Calculated properties

| crystal | space group | system | functional | atomic volume [A^3/atom] | expt. |
|---|---|---|---|---|---|
| Mo | Im-3m | at 9 GPa | DFT-PBE | 15.3 | Mo (Im-3m) at ambient pressure: volume 15.59 Å³/atom (diffraction) |